Simulation summary

* PbHfO3 in I4/m: DFT-r2SCAN volumetric mass density 8.549 g/cm³, mean nearest-neighbour distance 2.012 Å, lattice parameter a 13.07 Å, cell parameter along the c axis 3.943 Å, mean distance between the hafnium site and the 4 closest atoms 1.995 Å
* wurtzite GaAs in P63mc: DFT-HSE06 calculated energy gap 0.76 eV [experiment: GaAs (phase not stated): band gap = 1.42 eV (298 K, direct, intrinsic)]
* FeVO4 in Cmmm: MACE-MPA-0 (machine-learned potential) polycrystalline shear modulus in the Voigt-Reuss-Hill approximation 77.64 GPa, Young's modulus (Voigt–Reuss–Hill average) 201.4 GPa, VRH Poisson's ratio 0.297, aggregate compressional wave velocity V_P 7.743 km s⁻¹, polycrystalline transverse sound velocity 4.162 km s⁻¹, elastic Debye temperature θ_D 630.9 K
* TaCd3 in Pm-3m: DFT-PBE (remark: without LO-TO splitting) highest optical phonon frequency at Γ 162 1/cm
* gray As in R-3m, -2.4% uniaxial deformation along [1-100]: DFT (LDA) V/N 20.4 Å³ per atom [experiment: unstrained As (R-3m): volume = 21.30 Å³/atom (4 K, diffraction)]
* YSc2InN4 in Pmm2, under biaxial strain of +2.4% in the (001) plane: SevenNet-0 (machine-learned potential) ΔE vs. the undeformed cell 15.54 meV/atom, half-trace of the in-plane stress tensor (compression negative) 8.049 GPa
* rhombohedral GeTe: HSE06@PBE calculated minimum direct band gap 0.743 eV
* Zr3N in P6322: DFT-PBE volumetric mass density 6.524 g/cm³, mean nearest-neighbour distance 2.268 Å, lattice parameter a 5.662 Å, cell parameter along the c axis 5.275 Å, mean distance between the nitrogen site and the 6 closest atoms 2.268 Å
* Pb4SSe3 in Pmmm: DFT-r2SCAN (remark: doubtful) electron effective mass 0.16 m_e
* NaAsF4 in R-3m: DFT (LDA) m_h* (harmonic average over directions) 3.514 m_e, polycrystalline shear modulus in the Voigt-Reuss-Hill approximation 28.50 GPa, Young's modulus (Voigt–Reuss–Hill average) 75.87 GPa, c11 129.2 GPa, c12 76.71 GPa
* KTiS2 in R-3m, under biaxial strain of -1.5% in the (11-20) plane: DFT-PBE total magnetic moment per atom 0.23 μ_B/atom
* Fe3Co2O5 in R-3m: DFT-PBEsol V/N 9.4 Å³ per atom